DFT results

Task: estimate the Hartree-Fock result for SnO2 (I-42d).
Answer: volume 25.6 Å³/atom
As measured, SnO2 (P42/mnm) has a volume of 11.91 Å³/atom (diffraction).

Q: What does DFT (r2SCAN) give for CsNaI2O6 (Pm)?
A: The volume is 19.4 Å³/atom.

Q: What does PET-OMat-S (machine-learned potential) give for Fe2Co5Ni5 intermetallic (C2/m) (+1% (010) biaxial strain)?
A: The volume is 11.0 Å³/atom.

Q: What does hybrid DFT (HSE06) give for Co2Ag2Ir3 intermetallic (Cm) (-0.8% (001) biaxial strain) (remark: doubtful: it relaxed to a cell whose proportions differ from the given one's by over 8%)?
A: The volume is 14.7 Å³/atom.

Task: estimate the r2SCAN+D3(BJ) result for C8O4S2 (Pnnm) (remark: doubtful).
Answer: volume 14.1 Å³/atom
Experiment gives C8O4S2 (Pca21) a volume of 14.67 Å³/atom (diffraction).

Q: What does rev-vdW-DF2 give for In4S3Se2Te (Cm)?
A: The volume is 25.5 Å³/atom.

Q: What does HISS+SOC give for ordered Sr0.5Ca0.5N2 (C2)?
A: The volume is 14.6 Å³/atom.

Q: What does rev-vdW-DF2 give for CO2-III (external pressure of 2 GPa)?
A: The volume is 12.4 Å³/atom.
Experiment gives CO2 (Pa-3) at ambient pressure a volume of 14.82 Å³/atom (150 K, diffraction).